DFT results

* CdI2-type magnesium dichloride, free-standing 2D crystal, 1 layer: HSE06@PBE calculated Eg 7.44 eV [experiment: bulk MgCl2 (R-3m): band gap = 7.5 eV (estimated from Cl K X-ray emission and absorption spectra)]
* orthorhombic AlLi4O6Ta (Amm2): PBE0@PBE calculated Eg 5.82 eV
* alpha-stannous oxide (P4/nmm), free-standing 2D crystal, 4 layers: rSCAN calculated Eg 0.56 eV [experiment: SnO (P4/nmm): optical gap = 4.2 eV (nanostructure, 1 layer, electron energy-loss onset)]
* NiAs-type IrSn(10-10), 10.4 Å film: DFT-PBEsol calculated Eg 0.00 eV
* Al4P3Sb (R3m): r2SCANh calculated Eg 0.88 eV
* tetragonal Cl5K4Na(001) (I4/m), 12.3 Å film: HSE06@PBE calculated Eg 6.27 eV
* CuPt-ordered AlAs2Ga(11-20), 10.1 Å film: hybrid DFT (HSE06) calculated Eg 1.36 eV
* MgZnO2 (P4/mmm): PBE+D3 calculated Eg 1.60 eV [experiment: Mg0.5Zn0.5O (alloy): band gap = 4.5 eV (film, metastable solid solution)]
* rhombohedral AlN2Sc(10-10) (R-3m), 3.5 Å film: hybrid DFT (HSE06) calculated Eg 2.52 eV
* hexagonal diamond elemental tin(0001) (P6_3/mmc), 11.6 Å film, hydrogen-capped: r2SCAN+D3(BJ) (remark: doubtful: so small a gap may close between the k-points) calculated Eg 0.04 eV [experiment: bulk Sn (α (gray tin)): band gap = 0.0 eV]
* tetragonal HfO8Sn3 (P-42m): vdW-DF calculated Eg 1.17 eV
* rhombohedral MgSe2Zn(10-10) (R-3m), 4.4 Å film: DFT (r2SCAN) calculated Eg 0.31 eV
* zinc-blende boron nitride(110), 16.6 Å film: DFT (r2SCAN) calculated Eg 3.12 eV [experiment: bulk BN (zincblende, F-43m): band gap = 6.4 eV (300 K, indirect)]
* Li4GeS3O (Cmc21): vdW-DF calculated Eg 1.61 eV
* triclinic HfO8TiZr2 (P-1): DFT-PBE calculated Eg 2.56 eV
* MoSSe3W, free-standing 2D crystal: optB86b-vdW calculated Eg 1.55 eV
* chalcopyrite InGaP2 (I-42d), (110) surface, 6.0 Å film: vdW-DF2 calculated Eg 0.70 eV [experiment: InGaP2 (phase not stated): band gap = 1.83 eV (p-type)]
* Al2As3Ga, (100)-oriented slab, about 8 Å thick ({110} on the underlying cubic axes), with P for the outermost As: DFT-PBEsol calculated Eg 1.18 eV
* Heusler LiPd2Ga (Fm-3m), (110) surface, 10.5 Å film: DFT-PBEsol calculated Eg 0.00 eV
* Bi3SbSe3Te3 (Pm), sheet, 1 layer: PBEsol+D3(BJ) calculated Eg 0.47 eV
* diiridium phosphide, (111)-oriented slab, about 10 Å thick: DFT-PBE calculated Eg 0.00 eV
* monoclinic Cd3Se4Zn(010) (Cm), 4.2 Å film: rSCAN calculated Eg 2.63 eV
* copper, (0001)-oriented slab, about 10 Å thick: DFT (r2SCAN) calculated Eg 0.00 eV
* hexagonal niobium(IV) carbide (P6_3/mmc): DFT (r2SCAN) calculated Eg 0.00 eV [experiment: NbC (Fm-3m): band gap = 0 eV (a metal, no gap)]
* hexagonal Ag4BC3 (P-6m2): DFT (r2SCAN) calculated Eg 0.00 eV
* lead sulphide, free-standing 2D crystal: DFT-PBEsol calculated Eg 1.30 eV
* orthorhombic Al2N5Sc2Y (Immm): DFT (LDA) calculated Eg 0.46 eV
* orthorhombic indium sesquioxide(100) (Pbcn), 15.9 Å film: HSE06@PBE calculated Eg 2.24 eV [experiment: bulk In2O3 (cubic, Ia-3): band gap = 2.8 eV (direct)]
* cubic C4SiW3 (P-43m): DFT (r2SCAN) calculated Eg 0.00 eV
* monoclinic S2Se2SnZr (P2/m), free-standing 2D crystal, 1 layer: DFT (LDA) calculated Eg 0.00 eV
* molybdenum(IV) telluride, free-standing 2D crystal: HSEsol calculated Eg 0.00 eV
* Cd3SSeTe (P3m1), (11-20) surface, 4.3 Å film: hybrid DFT (HSE06) calculated Eg 2.89 eV